Computed values

[PET-OMat-S (machine-learned potential)] Mg4SSeTe2 [R3m]: cell volume per atom = 29.5 Å³ per atom
[DFT-r2SCAN] ordered Si0.5Ge0.5O2 [P1, triclinic], (100) plane strained biaxially by +0.5%: cell volume per atom = 13.1 Å³ per atom
[rigid-ion Morse (force field)] NiSnO3 (nickel stannate) [R-3, rhombohedral], -1.5% uniaxial deformation along [11-20]: cell volume per atom = 11.2 Å³ per atom
[BEEF-vdW] antiperovskite SnSr3O: cell volume per atom = 28.1 Å³ per atom
[DFT-PBEsol] Ga2ZnCuLa [I-4m2, tetragonal]: cell volume per atom = 18.4 Å³ per atom
[DFT (LDA)] ScAsO4 (scandium arsenate) [Cmmm, orthorhombic]: cell volume per atom = 10.4 Å³ per atom
[DFT-r2SCAN] MoMgSrBaO6 [F-43m, cubic]: cell volume per atom = 12.8 Å³ per atom
[DFT-PBEsol] Nb2Ta2CN [P3m1, trigonal], (11-20) plane strained biaxially by -2%: cell volume per atom = 13.2 Å³ per atom
[DFT-HSE06] SrTeF6 [Fm-3m, cubic]: cell volume per atom = 22.7 Å³ per atom
[optPBE-vdW] Zn3CaBa2O3S3 [R3, rhombohedral]: cell volume per atom = 20.5 Å³ per atom
[DFT-r2SCAN] AlYSc2N4 [P3m1, trigonal]: cell volume per atom = 13.9 Å³ per atom
[DFT-PBEsol] AuGa2InAs4 [Pmm2, orthorhombic]: cell volume per atom = 24.2 Å³ per atom
[DFT-PBEsol] LiSrO2 [P4/mmm, tetragonal]: cell volume per atom = 13.0 Å³ per atom
[DFT (LDA)] CoLiBr4 [I-4, tetragonal]: cell volume per atom = 25.5 Å³ per atom
[HSE06+D3(BJ)] CuSiSO2 [Pmc21, orthorhombic], under 2 GPa (remark: doubtful): cell volume per atom = 13.1 Å³ per atom
[MACE-MPA-0 (machine-learned potential)] B2Sc3N5 [R3m, rhombohedral]: cell volume per atom = 11.1 Å³ per atom
[DFT-r2SCAN] NaLi3Se2 [P-4m2]: cell volume per atom = 20.0 Å³ per atom
[SevenNet-0 (machine-learned potential)] CoSi2 (cobalt disilicide) [I4/mcm, tetragonal]: cell volume per atom = 12.3 Å³ per atom [experiment: CoSi2 (Fm-3m): volume 12.87 Å³/atom (diffraction)]
[DFT-PBEsol] MgSr2B2O6 [C2/m, monoclinic]: cell volume per atom = 11.2 Å³ per atom [experiment: volume 11.35 Å³/atom (113 K, diffraction)]
[SOGGA] zincblende magnesium selenide: cell volume per atom = 26.0 Å³ per atom
[DFT (LDA)] GaAs (gallium arsenide) [P42/mnm, tetragonal], (001) plane strained biaxially by +1.2%: cell volume per atom = 23.9 Å³ per atom [experiment: unstrained GaAs (F-43m): volume 22.59 Å³/atom (diffraction)]
[r2SCAN+rVV10] Zn2AcPN4 [I-42m, tetragonal], (100) plane strained biaxially by +0.75%: cell volume per atom = 12.5 Å³ per atom
[DFT-PBEsol] Mg3N2 [R-3c], -0.5% uniaxial strain along [0001]: cell volume per atom = 12.0 Å³ per atom
[DFT-r2SCAN] Ti6GeSi2 [P-62m, hexagonal]: cell volume per atom = 15.9 Å³ per atom
[DFT-r2SCAN] Ga2AlAs3 [I-4m2]: cell volume per atom = 22.8 Å³ per atom
[PET-OMat-S (machine-learned potential)] RhTi3 [Pm-3m, cubic]: cell volume per atom = 16.0 Å³ per atom
[DFT-PBEsol] AlCuSeTe [I212121, orthorhombic]: cell volume per atom = 24.1 Å³ per atom
[SevenNet-l3i5 (machine-learned potential)] Nb5Ti [Cmmm, orthorhombic], under 10 GPa: cell volume per atom = 17.1 Å³ per atom
[rVV10] Al2Ca2Se5 [P-3m1, trigonal], (0001) plane strained biaxially by +1%: cell volume per atom = 26.9 Å³ per atom
[r2SCAN+rVV10] NiInO2 [C2/m, monoclinic]: cell volume per atom = 12.0 Å³ per atom
[DFT-PBEsol] InNaSi [P4/nmm, tetragonal]: cell volume per atom = 24.2 Å³ per atom
[DFT-PBEsol] ordered CaAs0.25P2.75 [P1, triclinic], (100) plane strained biaxially by +1%: cell volume per atom = 21.4 Å³ per atom